Calculated properties

Calculations on Ca2CuCl5 (P-1) with r2SCAN+rVV10 yield a shear modulus μ of 11 GPa and a tensile modulus of 28 GPa. With r²SCAN, we obtain for SnP2O6F2 (P-3) a shear modulus μ of 20 GPa and a tensile modulus of 44 GPa. With r2SCAN+U, we obtain for barium indate (Ama2) a shear modulus μ of 43 GPa and a tensile modulus of 114 GPa. With r2SCAN+U, we obtain for Ni3CoO4 (R-3m) a shear modulus μ of 100 GPa and a tensile modulus of 259 GPa. With r²SCAN, we obtain for CaAlRhO4 (Pnma) a shear modulus μ of 102 GPa and a tensile modulus of 261 GPa. Calculations on nickel(II) oxide (Fm-3m) with r²SCAN yield a shear modulus μ of 101 GPa and a tensile modulus of 262 GPa. Experiment gives NiO (Fm-3m) a shear modulus of 84 GPa (298 K, fully dense) and a Young's modulus of 231.9 GPa (single crystal, 298 K). With r²SCAN, we obtain for SrH2Te2O8 (C2/c) a shear modulus μ of 19 GPa and a tensile modulus of 50 GPa. Calculations on CaHf2ZrN4 (P6_3/mmc) with r²SCAN yield a shear modulus μ of 163 GPa and a tensile modulus of 392 GPa. With r2SCAN+rVV10, we obtain for Zn9Se8Cl2 (P-4m2) a shear modulus μ of 24 GPa and a tensile modulus of 60 GPa. With r²SCAN, we obtain for Li5Cd2N3 (R-3m) a shear modulus μ of 35 GPa and a tensile modulus of 92 GPa. With r²SCAN, we obtain for Li2Mg2O3 (R-3m) a shear modulus μ of 104 GPa and a tensile modulus of 246 GPa. Calculations on Nd3Y2Ge3 (P63/mcm) with r²SCAN yield a shear modulus μ of 43 GPa and a tensile modulus of 106 GPa. With GGA-PBEsol, we obtain for LiCuO (I4/mmm) a shear modulus μ of 35 GPa and a tensile modulus of 91 GPa. With r2SCAN+U, we obtain for MgW2O6 (Pmn2_1) a shear modulus μ of 82 GPa and a tensile modulus of 206 GPa. Calculations on Ba3ThB24 (Im-3m) with r²SCAN yield a shear modulus μ of 146 GPa and a tensile modulus of 338 GPa. Calculations on Ti3Cu2ZnAl6 (P4/mmm) with r2SCAN+rVV10 yield a shear modulus μ of 88 GPa and a tensile modulus of 214 GPa. With r2SCAN+rVV10, we obtain for Ca6Bi2S9 (Cmcm) a shear modulus μ of 30 GPa and a tensile modulus of 78 GPa. With r²SCAN, we obtain for Y4N2SF2 (R-3m) a shear modulus μ of 75 GPa and a tensile modulus of 188 GPa. With r²SCAN, we obtain for NaRh3GeO8 (R-3m) a shear modulus μ of 33 GPa and a tensile modulus of 82 GPa. With r2SCAN+rVV10, we obtain for Tl4In3AlS8 (Cc) a shear modulus μ of 10 GPa and a tensile modulus of 27 GPa. Calculations on CaMgAsI (P3m1) with r2SCAN+rVV10 yield a shear modulus μ of 18 GPa and a tensile modulus of 48 GPa. Calculations on BaTi2O5 (C2) with r²SCAN yield a shear modulus μ of 70 GPa and a tensile modulus of 180 GPa. With r²SCAN, we obtain for Bi2GeTeO8 (C2) a shear modulus μ of 56 GPa and a tensile modulus of 146 GPa. With r2SCAN+D4, we obtain for LiB24N24 (P-31m) a shear modulus μ of 101 GPa and a tensile modulus of 246 GPa.